Relaxed structures from a DFT study of Br on Se's site in GeSe2 (I-42d)

They can include metastable forms and reference structures, such as a clean host or a free molecule. Learned potentials proposed many of the starting structures, and made any amorphous part.

A periodic cell (BrGe16Se31, charge -1), relaxed in r2SCAN+rVV10:
48
Lattice="-11.5864 0 0 0 -11.5864 0 -5.7932 -5.7932 9.6418" pbc="T T T"
Ge -11.742 -11.636 0.546
Se -1.732 -1.918 1.031
Se -7.209 -7.218 1.139
Se -1.349 -7.222 1.113
Se -4.321 -4.305 1.146
Se -4.375 -10.16 1.229
Br -9.732 -9.459 1.176
Se -10.18 -4.394 1.218
Se -7.227 -1.463 1.206
Ge -5.782 -8.648 2.392
Ge -11.411 -8.42 2.445
Ge -11.766 -3.01 2.369
Ge -5.79 -2.923 2.4
Se -12.852 -10.065 3.387
Se -10.235 -13.104 3.477
Se -4.253 -7.222 3.514
Se -7.275 -4.373 3.549
Se -4.359 -13.121 3.675
Se -7.191 -10.047 3.687
Se -13.018 -4.467 3.775
Se -10.132 -7.049 3.859
Ge -14.364 -8.673 4.694
Ge -8.757 -2.916 4.718
Ge -8.646 -8.602 4.882
Ge -14.511 -3.001 4.875
Se -4.239 -10.128 5.838
Se -7.287 -13.043 5.86
Se -13.026 -13.068 5.969
Se -10.109 -10.118 5.983
Se -10.125 -4.325 6.043
Se -13.073 -7.256 6.057
Se -7.218 -7.199 6.121
Se -4.389 -4.375 6.123
Ge -8.693 -11.636 7.13
Ge -14.425 -11.548 7.118
Ge -14.62 -5.912 7.348
Ge -8.633 -5.689 7.308
Se -15.967 -12.943 8.231
Se -7.258 -10.158 8.282
Se -13.054 -16.005 8.389
Se -10.121 -13.036 8.405
Se -13.015 -10.136 8.392
Se -10.139 -7.198 8.391
Se -7.226 -15.964 8.582
Se -16.009 -7.23 8.626
Ge -5.77 -11.524 9.52
Ge -11.548 -11.565 9.603
Ge -11.596 -5.802 9.633
